Simulation summary

At the PET-OMat-S (machine-learned potential) level, CoPdRu (P3m1, #156) shows an average volume per atom of 13.5 Å³ per atom.

According to rev-vdW-DF2, MnS2 (P-3m1, #164) has an average volume per atom of 17.0 Å³ per atom. Measurements on MnS2 (Pa-3) find a volume of 18.76 Å³/atom (diffraction).

At the PBEsol level, ordered In0.5Ga0.5TaO4 (Cm, #8) shows an average volume per atom of 13.4 Å³ per atom.

According to LDA, SnBa2Te3 (C2/c, #15) (pressurized to 3 GPa) has an average volume per atom of 35.2 Å³ per atom.

According to r2SCAN, NiPtTe10 (C2/m) (-1% biaxial strain in the (001) plane) has an average volume per atom of 29.1 Å³ per atom.

At the PET-OMAD-S (machine-learned potential) level, ordered Hf0.5Zr1.5MoSi2 (Amm2, #38) ((001) biaxial strain, ε = +1%) shows an average volume per atom of 16.8 Å³ per atom.

At the HSE06 level, CaSrBa2P2O (Cmme, #67) shows an average volume per atom of 27.0 Å³ per atom.

At the r2SCAN level, Mo8Cu (I4/mmm, #139) (+1% uniaxial deformation along [110]) shows an average volume per atom of 15.3 Å³ per atom.

At the PET-OMat-S (machine-learned potential) level, Al2SiO5 (Pnnm) shows an average volume per atom of 11.0 Å³ per atom. As measured, it has a volume of 10.69 Å³/atom (diffraction).

At the sX-LDA level, MgAc2O4 (I4/mmm) shows an average volume per atom of 13.8 Å³ per atom.

At the SevenNet-0 (machine-learned potential) level, Zn2PtY3 (P-3m1, #164) shows an average volume per atom of 22.3 Å³ per atom.

At the r2SCAN+SOC level, Ga2Lu (P6/mmm, #191) shows an average volume per atom of 18.7 Å³ per atom.

According to PET-OMat-S (machine-learned potential), K2TeBrCl5 (I4mm, #107) (+2.4% uniaxial deformation along [100]) has an average volume per atom of 33.3 Å³ per atom.

According to PBEsol, SnAlLiSe4 (I-4, #82) has an average volume per atom of 25.8 Å³ per atom.

At the GAM level, ordered In0.8Al0.2As0.8Sb0.2 (Imm2, #44) shows an average volume per atom of 30.8 Å³ per atom.

At the MACE-MPA-0 (machine-learned potential) level, Mg6GeO8 (Fm-3m, #225) ((001) biaxial strain, ε = -1.6%) shows an average volume per atom of 10.0 Å³ per atom.